DFT results

1. cubic Cs2IBr (space group Fm-3m, cubic), +1.6% (001) biaxial strain, out-of-plane dimension fixed: DFT (PBE) (remark: without LO-TO splitting) ω_max(Γ) 58 1/cm
2. tetragonal In2GaPSb2 (space group I-4m2, tetragonal), +1% [001] uniaxial strain: r2SCAN meta-GGA (remark: without LO-TO splitting) ω_max(Γ) 288 1/cm
3. tetragonal Cu2Co3Ni3 (space group P4mm, tetragonal): EAM (force field) (remark: without LO-TO splitting) ω_max(Γ) 310 1/cm
4. InAlO3 (space group R-3c), on the lattice of YAlO3: r2SCAN meta-GGA (remark: without LO-TO splitting) ω_max(Γ) 703 1/cm
5. cubic Gd3TiC (space group Pm-3m, cubic): SevenNet-0 (machine-learned potential) (remark: without LO-TO splitting) ω_max(Γ) 347 1/cm
6. rutile-type ZrO2 (space group P42/mnm): r2SCAN meta-GGA (remark: without LO-TO splitting) ω_max(Γ) 778 1/cm [measured: ZrO2 (monoclinic, P21/c): highest zone-centre phonon = 753 cm⁻¹ (powder, Raman spectroscopy)]
7. tetragonal MgZnO2 (space group P-4m2, tetragonal), (001) in-plane biaxial strain of -1.5%: r2SCAN meta-GGA (remark: without LO-TO splitting) ω_max(Γ) 555 1/cm
8. MgTe (space group P63mc): PET-MAD-S 1.6 (machine-learned potential) (remark: without LO-TO splitting) ω_max(Γ) 292 1/cm
9. zinc-blende gallium antimonide (space group F-43m, cubic): DFT (PBEsol) (remark: without LO-TO splitting) ω_max(Γ) 223 1/cm [measured: highest zone-centre phonon = 226 cm⁻¹ (by Raman scattering, on a bulk sample)]
10. rhombohedral LiAgCl2 (space group R-3m, rhombohedral): DFT (PBEsol) (remark: without LO-TO splitting) ω_max(Γ) 275 1/cm
11. 2H-silicon carbide (space group P63mc, hexagonal), uniaxial ε_[0001] = -1.5%, ε⊥ = 0: DFT (PBEsol) (remark: without LO-TO splitting) ω_max(Γ) 851 1/cm [measured: unstrained SiC (3-layer polytype, F-43m): highest zone-centre phonon = 795 cm⁻¹ (Raman)]
12. PtPd3Si4 (space group Pm): PET-OMat-S (machine-learned potential) (remark: without LO-TO splitting) ω_max(Γ) 378 1/cm